How well do first-principles methods describe Rb3As (P63/mmc)?

Lattice constant a. Calculations give 6.083 Å with DFT (r2SCAN) and 6.026 Å with DFT-PBEsol. Experiment gives 6.05 Å (powder, X-ray diffraction), 6.057 Å (Na3As type) and 6.052 Å (Na3As type).

Lattice constant c. Calculations give 10.74 Å with DFT (r2SCAN) and 10.64 Å with DFT-PBEsol. Measurements give 10.73 Å (powder, X-ray diffraction).